When Mn2Sb2Te5 (P-3m1) (under +4.5% shear between [1-100] and [0001]) is calculated with HSEsol, the total magnetic moment per atom is 1.1 Bohr magnetons per atom.
In the lab, unstrained Fe0.5Pt0.5 (alloy, Fm-3m) shows a saturation moment per atom of 1.48 μB (4.2 K, magnetization). We ran LDA (VWN) on PtFe (P4/mmm) (lattice fixed to that of MnFe) and found that its total magnetic moment per atom is 0.0 Bohr magnetons per atom.
When CrNiSe2 (P-3m1) (under uniaxial strain of +1.6% in the [1-100] direction) is calculated with WC, the total magnetic moment per atom is 0.6 Bohr magnetons per atom.
When PdNi6 (Immm) ((010) biaxial strain, ε = -0.8%) is calculated with DFT (PBEsol), the total magnetic moment per atom is 0.6 Bohr magnetons per atom.
When FeNbO2Se2 (P2/m) (ferromagnetic configuration) is calculated with DFT (PBEsol), the total magnetic moment per atom is 0.6 Bohr magnetons per atom.
We ran DFT (PBEsol) on Cd4Mn2S3Se3 (P3m1) and found that its total magnetic moment per atom is 0.8 Bohr magnetons per atom.
We ran AM05 on BeCo3O4 (I-42m) (remark: not the ground state) and found that its total magnetic moment per atom is 1.1 Bohr magnetons per atom.
When orthorhombic Ni3As2O8 is calculated with DFT (r2SCAN), the total magnetic moment per atom is 0.0 Bohr magnetons per atom.
We ran DFT (r2SCAN) on K2ReCl3Br3 (R3m) and found that its total magnetic moment per atom is 0.3 Bohr magnetons per atom.
We ran DFT-LDA on Ni3Sn (R-3m) (lattice fixed to that of Ni3Fe) and found that its total magnetic moment per atom is 0.1 Bohr magnetons per atom.
We ran DFT (PBEsol) on SrAuMnAs2 (I-4m2) (under +1.8% shear between [001] and [100]) and found that its total magnetic moment per atom is 0.8 Bohr magnetons per atom.
Measurements on unstrained Fe0.5Ni0.5 (alloy, Fm-3m) find a saturation moment per atom of 1.69 μB (experimental value quoted from Swartzendruber et al.). When NiFe (P4/mmm) (under +4.5% shear between [001] and [110]) is calculated with DFT (PBE), the total magnetic moment per atom is 1.6 Bohr magnetons per atom.